First-principles data

WPtAg in R-3m | r2SCAN | ΔHf 0.01 eV per atom
gallium titanium oxide (GaTi15O32) in C2, No. 5 | r2SCAN | ΔHf -3.21 eV per atom
Cd2SiO4 in Fddd | r2SCAN | net magnetization 0.00 μB per atom
VSbO2F6 in Amm2, No. 38 | r2SCAN+rVV10 | ΔHf -2.57 eV per atom
VCaSiO4 in Pnma, No. 62 | r2SCAN | cell volume per atom 12.4 A^3/atom
antimony(III) oxide (Sb2O3) in Pccn, No. 56, start: r²SCAN | GW (G0W0 from r2SCAN) | theoretical band gap 3.83 eV [experiment: band gap = 3.32 eV (powder, UV-Vis diffuse reflectance)]
niobium arsenide (Nb3As) in Pm-3n, No. 223 | r2SCAN | formation energy ΔEcp relative to the most competing phases 79 meV per atom | density of states at the Fermi energy 0.36 per eV per atom
nickel aluminum telluride (NiAlTe2) in P-3m1, No. 164 | r2SCAN+rVV10 | ΔHf -0.26 eV per atom
Ba23PbSb8B8O24 in P3m1, No. 156 | r2SCAN | ΔHf -2.48 eV per atom
thiospinel Zr2CuS4 | r2SCAN | cell volume per atom 20.1 A^3/atom
lithium tungsten nitride (Li2WN2) in P63/mmc, No. 194 | r2SCAN | modulus of rigidity (G) 136 GPa | modulus of elasticity in tension 313 GPa
Al3Zn2Sb3Te2 in C2, No. 5 | r2SCAN | modulus of rigidity (G) 28 GPa | modulus of elasticity in tension 72 GPa
LaNi2Ir3 intermetallic in P6/mmm, No. 191, (21-30) surface plane, no spin | PBEsol | electron work function 3.99 eV
Li2PtSn intermetallic in F-43m, No. 216, (110) surface plane | r2SCAN+rVV10 | electron work function 4.06 eV
CsZr3CoP2S2 in R-3m | r2SCAN | γ (most stable face and termination) 0.35 J/m^2 | work function ϕ of the energetically favoured termination of the easiest-to-form crystal face 1.85 eV
RbDyO2 in P63/mmc | HSE06 | ΔHf -2.77 eV per atom
strontium palladium oxide (SrPd3O6) in Cmmm, No. 65, (021) surface plane | r2SCAN | E_vac − E_VBM 4.92 eV
YMgAlGeO6 in Ibca | HSE06 | theoretical band gap 5.40 eV
Ba4Al5SiAsO12 in I-4, (101) surface | r2SCAN (remark: may be polar) | surface formation energy 1.12 J/m^2
technetium silicide (Tc3Si) in Immm, No. 71, (010) surface plane, slab: large | r2SCAN | DFT-r2SCAN adsorption energy of atomic nitrogen -1.25 eV | DFT-r2SCAN adsorption energy of atomic oxygen -0.96 eV | r2SCAN-calculated ΔΔE_ads(N − O) -0.29 eV
Ti5CN3 in R3 | r2SCAN | average surface energy of the equilibrium crystal shape 1.73 J/m^2 | relative area of the most exposed facet family in the Wulff construction 100 % | flatness of the equilibrium crystal habit 1.01 | elongation of the crystal's equilibrium form 1 | sphericity Ψ of the equilibrium particle shape 0.81 | formation energy of a 5-nanometer particle -1.422 eV per atom
uranyl sulfate (UO2(SO4)) in C2/m, No. 12 | r2SCAN+rVV10 | calculated density 5.18 g/cm³ | formation energy ΔEcp relative to the most competing phases 40 meV per atom | atomisation energy per atom 5.61 eV per atom [experiment: UO2(SO4) (phase not stated): density = 5.24 g/cm³]
CuLaTeSe in P3m1, No. 156 | r2SCAN+rVV10 | cell volume per atom 27.9 A^3/atom
Bi2GaTiVO9 in Cm, (010) surface | r2SCAN+rVV10 | semilocal IP 9.61 eV | semilocal EA 7.85 eV